crystal	symmetry	system	theory	remark	result	measured
cubic perovskite SrNbO3	Pm-3m	-0.75% biaxial strain in the (110) plane	PBEsol	-	volume 12.9 Å³ per atom	unstrained SrNbO3 (Pnma): volume = 13.07 Å³/atom (diffraction)
PdNi2	Immm	-	EAM (force field)	-	lowest optical phonon at the zone centre (negative if imaginary) 138.0 cm⁻¹	-
PtTiMo2Te8	Pmm2	-	PBE	-	calculated band gap 0.00 eV	-
Hf2P	P-62m	+1.5% biaxial strain in the (0001) plane	PBEsol	-	volume 17.6 Å³ per atom	-
Fe2HfTiO6	R3	-	LDA	doubtful: the run may have ended in a false, metastable or unconverged electronic or spin state	density of states within about 0.2 eV of the Fermi level 0.611 states/eV per atom; spin polarisation near the Fermi level -85.75 %; largest spin moment on one atom 3.084 μB	-
Pt6CoNiSi8	Cm	+3% biaxial strain in the (001) plane	LDA	-	density of states within about 0.4 eV of the Fermi level 0.299 states/eV per atom	-
HfMoO5	Pmn2_1	at 6 GPa	HSE06@PBE	-	calculated smallest direct gap 2.398 eV	-
HfSnO4	Cmmm	-	GW (G0W0@LDA)	-	calculated band gap 4.22 eV	-